First-principles data

| Formula | Symmetry | System | Functional | Remark | Result | measured |
|---|---|---|---|---|---|---|
| Ca₄InPd | #15 | (001) surface plane, 5.6 Å slab | SOGGA | doubtful: it includes the strain energy of another functional's geometry | surface energy 0.66 J/m² | - |
| AlAu₂Ba₆ | #69 | neutral barium vacancy (9-fold site), 27 atoms/cell | PBEsol | - | density of states within about 0.4 eV of the Fermi level 0.899 states/eV per atom | - |
| Ga12Al9Ge2P19 | P1 | middle pair | PET-OMat-S (machine-learned potential) | - | interaction energy of the pair (negative for attraction) 0.463 eV | - |
| Sb₂Se₅Sn₂ | #164 | neutral antimony vacancy, 36 atoms/cell | r2SCAN | - | calculated widest gap near the Fermi level 0.335 eV; calculated gap between filled and empty levels 0.000 eV | - |
| O₅Sc₂Sr₂ | #12 | (010) surface plane, 8.2 Å slab | r2SCAN | - | ionization energy 4.43 eV | - |
| Lu₂Te₃ | #148 | - | r2SCAN | - | lattice constant a 7.435 Å; lattice constant c 21.26 Å | - |
| Cd₂HgTe₄Zn | #111 | indium on the zinc site, 1 of 4 replaced | HSE06 | - | calculated widest gap near the Fermi level 0.899 eV; calculated gap between filled and empty levels 0.000 eV | - |
| Sc5GeTe4 | I4/m | (100) surface, 18.2 Å film | r2SCAN | - | density of states within about 0.2 eV of the Fermi level 0.548 states/eV per atom | - |
| ordered SiSe₀.₂₅S₀.₇₅ | #1 | - | HSE06 | - | calculated band gap 0.88 eV | - |
| MgCdSSe | Pm | neutral Se vacancy (next to 3 Cd and 1 Mg), 32-atom cell | DD-r²SCANH | - | calculated widest gap near the Fermi level 3.257 eV; calculated gap between filled and empty levels 3.257 eV | - |
| AlKO₆Ti₂ | #15 | - | PBEsol | - | bulk modulus 75 GPa | - |
| Cu₂MgSc | #194 | - | PET-OMat-S (machine-learned potential) | without LO-TO splitting | highest zone-center phonon 295 cm⁻¹ | - |
| Cd₆S₅Se | #5 | neutral cadmium vacancy (site 2 of 3), vs. pure elements, 36 atoms/cell | SG4 | doubtful: it includes the strain energy of another functional's geometry | formation energy 4.00 eV | - |
| Ta4VMo | I4/mmm | - | r2SCAN | - | transverse speed of sound in a polycrystal 2.072 km/s; elastic Debye temperature 271.2 K | - |
| Mg5Ag2Zn | Pbam | neutral Zn vacancy, 32-atom cell | r2SCAN | - | mean outward shift of the defect site's first shell of neighbours -0.059 Å; largest shift of a host atom 0.131 Å | - |
| ordered K₀.₅Li₀.₅Br | #63 | neutral bromine vacancy (4-fold site), vs. pure elements, 32 atoms/cell | PET-OMat-S (machine-learned potential) | - | formation energy 3.71 eV | - |
| In₁₀La₂Ni | #139 | neutral lanthanum vacancy, 26 atoms/cell | HSE06 | doubtful | density of states within about 0.4 eV of the Fermi level 0.250 states/eV per atom | - |
| AgGa3Al | P63mc | - | HSE06 | - | calculated band gap 0.00 eV | - |
| ordered TlBr₀.₈I₀.₂ | #12 | - | PET-OMat-S (machine-learned potential) | without LO-TO splitting | highest zone-center phonon 84 cm⁻¹ | - |
| HfS3 | P21/m | C substituting for S (site 2 of 3), 1 in 24 | r²SCAN+rVV10 | - | lattice constant a 5.077 Å; lattice constant b 3.628 Å; lattice constant c 8.964 Å; mean distance from the doped site to its nearest neighbour 1.696 Å; change in volume per atom 0.221 % | - |
| FSeY | #187 | arsenic on the selenium site, 5.56% As substitution | PBEsol | - | net spin moment of the cell 1 μB; largest spin moment on one atom 0.409 μB | - |
| Pd₄Pt₅ | #71 | (010) surface plane, 12.4 Å slab | PBEsol | - | density of states within about 0.2 eV of the Fermi level 2.064 states/eV per atom | - |
| Ge₂LaPtRh | #129 | (100) surface plane, 8.5 Å slab | r2SCAN | - | surface energy 1.32 J/m² | - |
| 1T-PtS2 | P-3m1 | - | rev-vdW-DF2 | - | volume 18.1 Å³ per atom | volume 18.26 Å³/atom (diffraction) |
| SnGe4 | I41/a | (110) surface, 9.8 Å film, hydrogen-capped | LDA | - | electron affinity 3.31 eV | - |
| FeIr3 | Pm-3m | Sn substituting for Fe, 1 in 8 | PBEsol+DMFT | - | largest lasting moment of a d shell in the paramagnet 1.240 μB; largest instantaneous moment of a d shell 2.160 μB | - |
| Sc₂Se | #194 | (101̄1) surface plane, 8.9 Å slab | PBEsol | - | surface energy 1.03 J/m² | - |
| MgPd₄Pt | #65 | (010) surface plane, 11.6 Å slab | PBEsol | - | work function 5.10 eV | - |
| Zr2Sn3S5Se5 | Cm | sheet, 1 layer | r2SCAN | doubtful: it includes the strain energy of another functional's geometry | formation energy -0.90 eV per atom | - |
| AgCl₇Cs₂ | #12 | neutral chlorine vacancy (4-fold site), vs. pure elements, 30 atoms/cell | PET-OMat-S (machine-learned potential) | - | formation energy 0.75 eV | - |
| Nb₁₄PtSn | #65 | neutral niobium vacancy (site 3 of 6), vs. pure elements, 32 atoms/cell | HSE06 | doubtful: it includes the strain energy of another functional's geometry | formation energy 4.09 eV | - |
| B₁₂Pu | #225 | (001) surface plane, 7.4 Å slab | PBEsol | - | work function 5.12 eV | - |